Simulation summary

1. Pt3PdSi4 in Pm, on the lattice of Pt3NiSi4: GGA-PBEsol calculated E_gap 0.00 eV
2. Sb2GaN3 in Cm, on the lattice of In2GaN3: GGA-PBEsol calculated E_gap 0.00 eV
3. CaCdI4 in C2/m: PBE+D3(BJ) calculated E_gap 2.34 eV
4. MoN2W in P-3m1, uniaxially strained by +1% along [0001]: GGA-PBE calculated E_gap 0.00 eV
5. Ag4AsI in I4/mmm, fixed Na4AsI cell: GGA-PBE calculated E_gap 0.00 eV
6. Cd2Pb2SnTe5 in R3m: revTPSS calculated E_gap 0.00 eV
7. Al2Se3 in P-3m1: PBE+D3(BJ) calculated E_gap 0.33 eV; vs lab value: Al2Se3 (α): band gap 3.1 eV
8. Nb2O9Pb4 in P-3m1: PBE0@PBE calculated E_gap 4.27 eV
9. Br4CdHg, two-dimensional structure, in-plane uniaxial ε = +0.8%, ⊥ shortest lattice translation: WC calculated E_gap 2.11 eV
10. BiSb3Se2Te4 in Pm: GGA-PBE calculated E_gap 0.19 eV
11. CdHgSe2 in R3m: r2SCAN meta-GGA (remark: doubtful: the gap is so narrow that the bands may be crossed or inverted) calculated E_gap 0.04 eV
12. HfO8SiZr2 in Pm: GW (G0W0 from PBE) calculated E_gap 4.55 eV
13. CuI2O2Sr2 in I4/mmm: r2SCAN+D3(BJ) calculated E_gap 0.00 eV
14. baddeleyite (O2Zr): HSE06 hybrid DFT calculated E_gap 5.24 eV; vs lab value: band gap 5.5 eV
15. GeMg2O6Si in R3: PBE+U calculated E_gap 4.30 eV
16. LiFe6Ge4 in R-3m: GGA-PBEsol calculated E_gap 0.00 eV
17. NbSSe3W in P3m1, -3% equibiaxial strain in (0001), other strain components zero: GFN1-xTB (tight binding) calculated E_gap 0.00 eV
18. S in P3_221: PBE+D3(BJ) calculated E_gap 1.84 eV; vs lab value: S (orthorhombic, Fddd): band gap 2.6 eV
19. pre-perovskite O3PbTi, under biaxial strain of -3% in the (001) plane: WC calculated E_gap 2.17 eV
20. Ge3N8Si3 in R3, +1.6% equibiaxial strain in (0001), other strain components zero: HSE06@PBE calculated E_gap 4.24 eV
21. H4KNaPd in I-4m2, fixed NaAgPdH4 cell: GGA-PBE calculated E_gap 2.42 eV
22. HfO4Zr in P4/mmm: GGA-PBE calculated E_gap 3.36 eV
23. Se8TaTiZr2 in C2/m, under biaxial strain of +1.5% in the (100) plane: GGA-PBEsol calculated E_gap 0.00 eV
24. SeZn, under biaxial strain of -1.5% in the (001) plane: WC calculated E_gap 1.21 eV; vs lab value: unstrained SeZn (F-43m): band gap 2.6 eV (0 K)